Computed values

BiSc3S2Te4 (space group R3m); LDA; direction-averaged hole mass mh (harmonic mean): 0.256 mₑ
TeO2 (space group C2/c); PBEsol+D3(BJ); atomic volume: 14.5 Å³ per atom [lab value: TeO2 (P41212): volume = 14.70 Å³/atom (diffraction)]
CaTe (space group F-43m); HSE06; calculated density: 3.120 g/cm3; avg. NN distance rNN: 3.072 angstrom; lattice constant a: 7.094 angstrom; average distance from the Ca site to its 4 nearest neighbors: 3.072 angstrom [lab value: CaTe (B1, Fm-3m): density = 4.33 g/cm³]
GeSi6C (space group P3m1); r²SCAN; softest optical mode frequency at q = 0 (negative if unstable): 72.58 cm^-1
Zr8TaW (space group P-1); LDA; electronic density of states near the Fermi level (within about 0.4 eV): 1.385 states/eV per atom
trigonal InAl3P3As (space group P3m1); HSE06 (remark: doubtful: it includes the strain energy of another functional's geometry); ΔEf: -0.58 eV atom⁻¹
rhombohedral CaY2SnO6 (space group R3); GGA-PBEsol; Hill shear modulus: 60.10 GPa; VRH Young's modulus: 156.9 GPa; stiffness matrix element C11: 245.0 GPa; stiffness matrix element C12: 123.9 GPa; stiffness matrix element C13: 86.12 GPa
marcasite-type OsSb2; LDA (remark: doubtful: it includes the strain energy of another functional's geometry); ΔEf: -0.01 eV atom⁻¹ [lab value: formation enthalpy = -22.2 kJ/mol (powder, high-temperature direct synthesis calorimetry)]
orthorhombic Mg2HgZnTe4 (space group Pmm2), +1.6% isotropic strain within the (100) plane; LDA; strain energy per atom: 3.744 meV atom⁻¹; mean in-plane stress (negative in compression): 1.169 GPa
Ge5SiN8 (space group F-43m), -0.75% biaxial strain in the (111) plane; r²SCAN (remark: without LO-TO splitting); maximum zone-center phonon frequency (no LO-TO splitting): 901 cm^-1
hexagonal MgPtP (space group P-6m2); GGA-PBEsol; computed bandgap energy: 0.00 eV
monoclinic YAgTe2 (space group C2/m); PET-OMAD-S (machine-learned potential) (remark: without LO-TO splitting); maximum zone-center phonon frequency (no LO-TO splitting): 179 cm^-1
trigonal KRhTe2 (space group P-3m1); HSE06; computed direct band gap: 1.503 eV
tetragonal FeNi2HgN (space group P4/mmm); r²SCAN; net magnetic moment μ: 0.56 μB/atom
orthorhombic VMoN (space group Imma); HSE06; ΔEf: -0.64 eV atom⁻¹
trigonal Nb6CN2 (space group P-31m); optB88-vdW; computed bandgap energy: 0.00 eV
orthorhombic CrB4 (space group Pnnm); GGA-PBEsol; compression modulus: 285 GPa [lab value: bulk modulus = 230 GPa (powder, high-pressure X-ray diffraction)]
rhombohedral Cd7S2Se2Te3 (space group R3m); r²SCAN; ΔEf: -0.66 eV atom⁻¹
monoclinic Ca2MoO5 (space group C2); PET-OMAD-S (machine-learned potential); Hill shear modulus: 29.73 GPa; VRH Young's modulus: 79.22 GPa; Poisson's ratio (Hill): 0.332; longitudinal wave speed cL in a polycrystal: 5.740 km s⁻¹; polycrystalline transverse sound velocity: 2.876 km s⁻¹; θD from the mean sound velocity: 391.3 K
AlB2-type HfB2 (space group P6/mmm), +2% uniaxial strain along [1-100]; rSCAN; atomic volume: 10.0 Å³ per atom [lab value: unstrained HfB2 (P6/mmm): volume = 9.90 Å³/atom (diffraction)]
orthorhombic PbSe2 (space group Pnnm); GFN1-xTB (tight binding) (remark: doubtful: it relaxed to a cell whose proportions differ from the given one's by over 8%); atomic volume: 27.5 Å³ per atom
rhombohedral Cd3ZnSe2Te2 (space group R3m); r²SCAN; atomic volume: 30.3 Å³ per atom
orthorhombic V4N (space group Cmmm); GGA-PBEsol (remark: doubtful: it relaxed to a cell whose proportions differ from the given one's by over 8%); longitudinal wave speed cL in a polycrystal: 7.853 km s⁻¹; polycrystalline transverse sound velocity: 4.216 km s⁻¹; θD from the mean sound velocity: 621.5 K
monoclinic W4Se5STe2 (space group Cm); HSE06; computed bandgap energy: 1.15 eV
tetragonal Mg2ScSn (space group P4/mmm), external pressure of 2 GPa; HISS; electronic density of states near the Fermi level (within about 0.2 eV): 0.274 states/eV per atom; ⟨vF⟩: 8.515 10⁵ m/s
monoclinic RbSnS2F (space group P21/m); GGA-PBEsol (remark: without LO-TO splitting); maximum zone-center phonon frequency (no LO-TO splitting): 415 cm^-1
tetragonal HfS (space group I41md); r²SCAN; softest optical mode frequency at q = 0 (negative if unstable): 124.8 cm^-1
cubic MgZn3O4 (space group P-43m); r²SCAN; ΔEf: -1.93 eV atom⁻¹
Mo2S3Te (space group Pm); optPBE-vdW; atomic volume: 20.9 Å³ per atom
NiAlPSe (space group R3m); GGA-PBEsol; softest optical mode frequency at q = 0 (negative if unstable): 69.13 cm^-1
orthorhombic Nb11Cu (space group Immm); r²SCAN; computed bandgap energy: 0.00 eV
tetragonal CaMg2NSb (space group P4/mmm); MS2 (remark: doubtful: the gap is so narrow that the bands may be inverted); electron effective mass m*: 0.06 mₑ